Computed values

Q: What does hybrid DFT (HSE06) give for alpha-ZrNCl?
A: The calculated E_gap is 2.91 eV.
When ZrNCl (R-3m) is measured, the band gap is 3.0 eV.